Simulation summary

crystal & symmetry & measured & functional & formation energy per atom [eV atom⁻¹] \\
\hline
C15 YFe2 & Fd-3m & - & BEEF-vdW & -0.08 \\
Bi$_{8}$Ga$_{15}$ZrP$_{8}$ & C2 & - & r2SCAN+rVV10 & -0.18 \\
magnesium antimonate (MgSb$_{2}$O$_{6}$) & P4$_{2}$/mnm & formation enthalpy = -1743 kJ/mol (bystromite (tetragonal), powder, 298.15 K, high-temperature oxide melt solution calorimetry) & r2SCAN+rVV10 & -2.02 \\
TiSc$_{2}$O$_{5}$ & Cmc2$_{1}$ & - & r2SCAN & -3.68 \\
TiNaKO$_{3}$ & C2/c & - & HSE06 & -2.54 \\
GaNi$_{2}$Zr$_{2}$Sb & I-42d & - & r2SCAN+rVV10 & -0.79 \\
wolframite-type manganese(II) molybdate & P2/c & MnMoO4 (C2/m): formation enthalpy = -284.8 kcal/mol, or -2.058 eV/atom (298 K, solution calorimetry) & r2SCAN+U & -2.07 \\
double perovskite TaInSr$_{2}$O$_{6}$ & - & - & r2SCAN & -2.98 \\
KLaCr2O8 & P21/c & - & HSE06 & -2.12 \\
Al$_{4}$InCuS$_{8}$ & F-43m & - & r2SCAN & -1.09 \\
PbIrTb & P-62m & - & r2SCAN & -0.69 \\
AcMgTe & I4/mmm & - & r2SCAN+rVV10 & -0.93 \\